According to r²SCAN, SrCuMnF7 in C2 has a largest atomic spin magnetic moment of 3.750 μB.
According to PBEsol, HfTi2VO8 in P2 has a largest atomic spin magnetic moment of 0.702 μB.
According to r²SCAN, GdGaO3 in R3c has a largest atomic spin magnetic moment of 6.858 μB.
At the PBE0 level, Ba2LaRuO6 in R-3 shows a largest atomic spin magnetic moment of 1.718 μB. In the lab, Ba2LaRuO6 (P-1) shows an ordered moment of 1.96 μB (powder, for Ru, neutron diffraction).
At the r²SCAN level, Cs2FeO2 in Ibam shows a largest atomic spin magnetic moment of 3.510 μB.
According to r²SCAN, Ba4V7O16 in I-43m has a largest atomic spin magnetic moment of 1.720 μB.
According to PBE+U, MgY2CrO6 in P21/c has a largest atomic spin magnetic moment of 2.070 μB.
At the r²SCAN level, CaMn3PtO6 in R-3c shows a largest atomic spin magnetic moment of 4.510 μB.